Simulation summary

AgCuSe (space group Cmcm) by HSE => calculated direct band gap 0.96 eV, density 6.57 g/cm3, E_compound − E_competing phases 7 meV atom⁻¹; vs lab value: AgCuSe (eucairite): density = 7.7 g/cm³
Ca2WO5 (calcium tungsten oxide) (space group C2/c) by r²SCAN => calculated direct band gap 3.59 eV
CH3NH3F (space group R3m) by HSE => calculated direct band gap 8.46 eV
NaSb3F10 (space group P6_3) by r²SCAN => calculated direct band gap 5.50 eV; vs lab value: band gap = 5.0 eV
Na2HgO2 (space group I4/mmm) by HSE => calculated direct band gap 2.99 eV
SnBrF (space group Pnma) by r2SCAN+rVV10 => calculated direct band gap 3.18 eV
RaThO3 (radium thorium oxide) (space group P4/mbm) by HSE => calculated direct band gap 4.71 eV
Pb2OF2 (space group P42/nmc) by HSE => calculated direct band gap 4.09 eV
Ag2SrGeS4 (space group I222) by HSE => calculated direct band gap 1.66 eV
SrCaAg2I6 (strontium calcium silver iodide) (space group R-3) by HSE => calculated direct band gap 4.14 eV
Ca3GeTe4 (space group R3m) by HSE => calculated direct band gap 1.49 eV
Cd(SCN)2 (space group C2/m) by HSE => calculated direct band gap 4.38 eV
MgSiS4 (space group C2/m) by r²SCAN => calculated direct band gap 2.91 eV
LiHgB3O6 (space group C2/m) by HSE => calculated direct band gap 4.67 eV, density 3.51 g/cm3
Pb2ThS4 (lead thorium sulfide) (space group I-42d) by r2SCAN+rVV10 => calculated direct band gap 2.09 eV
K2Li2Be3F10 (potassium lithium beryllium fluoride) (space group P2_12_12) by HSE => calculated direct band gap 8.67 eV